Simulation summary

According to DFT (PBE), ordered Cu2Sn0.5Si0.5O4 (No. 10) has an a-axis lattice constant of 5.180 Å, a b of 2.934 Å, a c lattice constant of 9.902 Å, a mass density of 5.869 g/cm^3, a mean nearest-neighbour (NN) spacing of 1.908 Å and a lattice angle β of the conventional cell of 95.92 deg. According to r2SCAN meta-GGA, ordered Ag2Se0.5Te0.5 (No. 7) (at a pressure of 0.5 GPa) has an a-axis lattice constant of 7.808 Å, a b of 4.428 Å, a c lattice constant of 8.939 Å, a mass density of 8.168 g/cm^3, a mean nearest-neighbour (NN) spacing of 2.759 Å and a shortest Te–neighbor distance in the first coordination shell of 2.770 Å. According to WC, spinel zinc thiochromite has a net magnetization of 0.86 μB per atom. Experiment gives it a saturation moment per atom of 0.8571 μB (single crystal, in a saturating field, 1.5 K, pulsed-field magnetisation). At the DFT (PBE) level, NiSi2 (Fm-3m) shows a DOS within ~0.2 eV of E_F of 0.304 states/eV per atom, a mean carrier speed at the Fermi energy of 6.913 10⁵ m/s, an isotropic shear modulus μ (Hill approximation) of 47.33 GPa, a Hill-averaged Young's modulus of 128.0 GPa, a C11 of 179.4 GPa and a C12 of 126.2 GPa. According to HSE06@PBE, BaCaZr2O6 (P4/mmm) has a calculated min. direct gap of 5.206 eV. At the vdW-DF-C09 level, AgCu3Ni2Sn2 (Pmm2) (+0.75% uniaxial strain along [100]) shows a DOS within ~0.2 eV of E_F of 0.454 states/eV per atom. According to MACE-MPA-0 (machine-learned potential), MnCo7 (No. 35) (ε_[100] = +3%, uniaxial) has a volume of 11.1 Å³/atom. According to r2SCAN meta-GGA, Y3Sc2AlN6 (Cm) (+0.8% biaxial strain in the (100) plane) has an a-axis lattice constant of 14.57 Å, a b of 3.285 Å, a c lattice constant of 6.585 Å, a mass density of 5.050 g/cm^3, a mean nearest-neighbour (NN) spacing of 2.226 Å and a shortest Sc–neighbor distance in the first coordination shell of 2.196 Å. At the optB88-vdW level, lanarkite-type dilead molybdate (ε_[100] = +1%, uniaxial) shows a strain-induced change in total energy of 0.333 meV atom⁻¹ and a σ_uniaxial (tensile > 0) of 0.387 GPa. According to DFT-LDA, Y3InN4 (No. 221) has an isotropic shear modulus μ (Hill approximation) of 121.1 GPa, a Hill-averaged Young's modulus of 296.4 GPa, a C11 of 347.3 GPa, a C12 of 94.80 GPa and a C44 of 117.7 GPa. At the rVV10 level, W3ReSe8 (P-6m2) (at 1.5 GPa) shows a volume of 20.7 Å³/atom. At the PET-MAD-S 1.6+D3(BJ) (machine-learned potential) level, Mo4S3Se5 (P3m1) (P3m1 order with 10% unlike pairs) shows a volume of 19.5 Å³/atom. At the vdW-DF-cx level, selenium (No. 221) shows a DOS within ~0.2 eV of E_F of 0.512 states/eV per atom and a mean carrier speed at the Fermi energy of 15.64 10⁵ m/s. According to MACE-MPA-0 (machine-learned potential), Ca3Zn2O5 (No. 166) has a C44 of 48.81 GPa. According to DFT (PBEsol), Al3P2As (Imm2) (on the lattice of Ga3P2As) has an isotropic shear modulus μ (Hill approximation) of 43.58 GPa, a Hill-averaged Young's modulus of 112.2 GPa, a polycrystalline Poisson's ratio ν (Hill average) of 0.287, a polycrystalline longitudinal sound velocity of 7.110 km s⁻¹ and a polycrystalline shear wave velocity of 3.886 km s⁻¹. At the CHGNet 0.3.0 (machine-learned potential) level, ScGaAl2O6 (R3) shows a wavenumber of the lowest-lying optical phonon at the Brillouin zone centre (negative if imaginary) of 167.7 1/cm. According to DFT (PBE), LaPd2Al3 (P6/mmm) has a DOS within ~0.2 eV of E_F of 0.465 states/eV per atom. According to DFT (PBE), AlB2-type magnesium diboride (No. 191) has a volume of 9.6 Å³/atom. Experimentally, MgB2 (P6/mmm) has a volume of 9.68 Å³/atom (diffraction). According to DFT (PBEsol), ordered Mg0.25Zn0.75O (No. 121) ((001) in-plane biaxial strain of +1.5%) has a strain-induced change in total energy of 1.328 meV atom⁻¹ and an average in-plane stress (tensile positive) of 1.276 GPa. At the DFT (PBE) level, ordered YSc0.5In0.5N2 (No. 160) ((11-20)-plane biaxial strain: +1%, cell clamped out of plane) shows a calculated min. direct gap of 1.480 eV. At the DFT-LDA level, Ti2Ta2Ru5Ni (No. 99) (remark: doubtful: the smearing may have much effect on the result) shows a highest spin moment of any atom of 0.000 μ_B. At the DFT (PBEsol) level, BaSnNCl (No. 160) shows a volume of 24.0 Å³/atom. According to DFT (PBEsol), Sr2ScNbO6 (Amm2) (-1.5% biaxial strain in the (010) plane) (remark: doubtful) has a hole conductivity effective mass (directional harmonic mean) of 0.793 m_0. According to EAM (force field), fcc cobalt has an isotropic shear modulus μ (Hill approximation) of 59.59 GPa, a Hill-averaged Young's modulus of 160.6 GPa, a C11 of 212.2 GPa, a C12 of 156.4 GPa, a C44 of 98.43 GPa and a polycrystalline Poisson's ratio ν (Hill average) of 0.347. In experiments on it, the Young's modulus is 199.7 GPa (β (fcc), 298 K), the C11 is 225 GPa (298 K), the C12 is 160 GPa (298 K), the C44 is 92 GPa (298 K) and the Poisson's ratio is 0.337 (β (fcc), 298 K). In experiments on Co (P63/mmc), the shear modulus is 77.5 GPa (0 K). According to PW91, columbite titanium dioxide ((010) in-plane biaxial strain of -3%) has a calculated min. direct gap of 2.676 eV. Experiment gives unstrained TiO2 (anatase, I41/amd) a smallest direct gap of 3.5 eV. At the DFT (PBEsol) level, zirconium disulfide (No. 29) shows a relative energy vs. the P42/nmc polymorph of -130.3 meV atom⁻¹. According to PBE+D3, ordered Cd0.5Hg0.5Te (No. 115) (remark: without LO-TO splitting) has an ω_max(Γ) of 148 1/cm. According to DFT (PBE), Bi2SiO5 (Cmc21) has a calculated min. direct gap of 2.716 eV. According to MS2, RhAl2 (No. 123) has a DOS within ~0.2 eV of E_F of 0.414 states/eV per atom and a mean carrier speed at the Fermi energy of 7.402 10⁵ m/s. According to PBE0, ordered Ga0.5In0.5P0.5Sb0.5 (No. 25) (remark: doubtful: the step to a band edge, which was taken from another method's bands, may not hold here) has a calculated VBM–CBM gap of 0.00 eV. According to rVV10, ZrSi3C2Ge2 (No. 156) has an E_form of 0.16 eV per atom. According to DFT-LDA, ordered VTa0.5Nb0.5O4 (No. 6) (↑↓↑↓ spin stacking of (010) planes) has a mass density of 6.622 g/cm^3 and a mean nearest-neighbour (NN) spacing of 1.931 Å.